DFT results

crystal & symmetry & system & theory & remark & result & experiment \\
\hline
Mo2VTiO6 & R3, No. 146 & - & r²SCAN & doubtful & mean atomic volume 11 A^3/atom & - \\
V2PdN & R3m & - & OFR2 & - & formation energy per atom -0.8 eV atom⁻¹ & - \\
SnInCu & R-3m, No. 166 & - & PBEsol & - & bulk modulus B0 73 GPa & - \\
Al2CoTi & P4/mmm, No. 123 & - & PBEsol & without LO-TO splitting & top zone-centre optical mode 411 cm-1 & - \\
ZnMgSe2 & P3m1, No. 156 & - & MACE-MPA-0 (machine-learned potential) & - & formation energy per atom -1.0 eV atom⁻¹ & - \\
Ni2MoTi3 & P4/mmm, No. 123 & - & r²SCAN+rVV10 & - & mean atomic volume 14 A^3/atom & - \\
LiPbNO & R3m & - & PBEsol & - & formation energy per atom -0.5 eV atom⁻¹ & - \\
Co6TiZr2Sc3 & Cmmm, No. 65 & (001) biaxial strain, ε = -2.4% & PBEsol & - & average DOS within approximately ±0.4 eV of the Fermi level 0.811 states/eV per atom; DOS spin polarization near EF 5.22 %; maximum local spin moment 0.424 Bohr magnetons; elastic strain energy 10.22 meV atom⁻¹; mean in-plane stress σ∥ (positive = tensile) -4.180 GPa & - \\
Nb4N5 & I4/m, No. 87 & - & r²SCAN & - & cell parameter a 6.883 angstrom; c lattice constant 4.278 angstrom; ρ 7.238 g cm⁻³; mean distance to the closest neighbouring atom 2.110 angstrom; shortest Nb nearest-neighbour distance 2.080 angstrom; longest Nb–X distance (X = first-shell neighbor) 2.213 angstrom & a = 6.873, c = 4.298 Å (diffraction) \\
AuNaK2F6 & Fm-3m, No. 225 & - & HSE06 & doubtful: a missing or small moment may come from starting with too little spin, or none & average DOS within approximately ±0.2 eV of the Fermi level 0.841 states/eV per atom & - \\
TiHf2Te6 & P-3m1, No. 164 & - & r²SCAN+D3(BJ) & - & lowest zone-center optical phonon frequency (negative if imaginary) 18.35 cm-1 & - \\
TaSr2NO3 & Cmcm, No. 63 & (010) biaxial strain, ε = -2.4% & r²SCAN & doubtful & ε(0) 61 & - \\